When ordered YSc₁.₅In₀.₅N₃ (space group Cm) is calculated with SevenNet-0 (machine-learned potential), the lowest zone-center optical phonon frequency (negative if imaginary) is 108.6 cm-1.

We ran DFT-PBEsol on a two-dimensional crystal of CdCl₂ and found that its IP is 7.93 eV.

We ran MACE-MPA-0 (machine-learned potential) on HfOs (space group Pm3̄m) and found that its longitudinal wave speed cL in a polycrystal is 4.685 km/s, its vt (polycrystal) is 2.552 km/s and its Debye temperature from elastic constants is 328.1 K.

We ran DFT-PBE on SnO2 (space group C2221) and found that its theoretical lowest direct band-gap energy E_dir is 1.968 eV. In experiments on SnO2 (P42/mnm), the band gap is 3.6 eV (300 K, optical).

We ran MACE-MPA-0 (machine-learned potential) on ordered Mg₀.₂₅Hg₀.₂₅Zn₀.₅Te (space group P4̄m2) and found that its shear modulus (VRH average) is 15.65 GPa, its VRH-averaged elastic modulus E is 41.30 GPa, its elastic stiffness constant C11 is 64.57 GPa, its elastic stiffness constant C12 is 17.21 GPa, its elastic stiffness constant C13 is 31.86 GPa and its elastic stiffness constant C33 is 51.83 GPa.

When R8 Ge (space group R-3) is calculated with GFN1-xTB (tight binding) (remark: without LO-TO splitting), the highest-frequency Γ mode without LO–TO splitting is 219 cm-1. Experiment gives Ge (diamond, Fd-3m) a highest zone-centre phonon of 300.7 cm⁻¹ (single crystal, 298 K, Raman scattering).

When Ta₂VSi₆ (space group C222) (+1.5% biaxial strain in the (001) plane) is calculated with SevenNet-l3i5 (machine-learned potential), the cell volume per atom is 14.4 Å³ per atom.

We ran PET-OMat-S (machine-learned potential) on B2 AuCd and found that its cell volume per atom is 19.5 Å³ per atom. As measured, AuCd (Pm-3m) has a volume of 18.30 Å³/atom (diffraction).

We ran vdW-DF-C09 on ordered Zr₀.₅Ti₀.₅O₂ (space group Cmmm) and found that its theoretical lowest direct band-gap energy E_dir is 2.235 eV. In experiments on Zr0.5Ti0.5O2 (alloy, Pbcn), the band gap is 3.65 eV (diffuse reflectance at room temperature).

When NbAlN₂ (space group P3̄m1) is calculated with DFT-r2SCAN (remark: without LO-TO splitting), the highest-frequency Γ mode without LO–TO splitting is 719 cm-1.

When TiPdSi₂ (space group P2₁/m) (+2.4% biaxial strain in the (100) plane) is calculated with PET-OMAD-S (machine-learned potential), the cell volume per atom is 14.6 Å³ per atom.

We ran DFT-PBEsol on ordered ZnS₀.₂Se₀.₈ (space group R3m) and found that its theoretical band-gap energy is 1.27 eV. Measurements on ZnS0.2Se0.8 (P63mc) find a band gap of 2.84 eV (nanostructure, UV-vis absorption edge).